First-principles data

HSE06 gives AcAg2BS4 (I222) (uniaxial [100] strain of -2.4%) a calculated electronic band gap of 1.55 eV. HSE06 predicts that Nb2TaMo (Pmmm) (on the lattice of Nb2WMo) has a calculated electronic band gap of 0.00 eV. TM gives ZrW2SSe5 (Cm) a calculated electronic band gap of 0.00 eV. MS2 predicts that RbScTe2 (P63/mmc) has a calculated electronic band gap of 1.21 eV. HSE06 predicts that YN2 (C2/c) has a calculated electronic band gap of 0.00 eV. r2SCAN+rVV10 gives LiOH (Ama2) a calculated electronic band gap of 5.32 eV. DSH predicts that Cs2H2S (I4/mmm) (in the unit cell of Rb2H2S) has a calculated electronic band gap of 4.53 eV. HSE06@PBE gives Nowotny–Juza lithium zinc nitride (uniaxial [111] strain of +1%) a calculated electronic band gap of 1.88 eV. Experiment gives unstrained LiZnN (F-43m) a band gap of 1.91 eV (at an unstated temperature).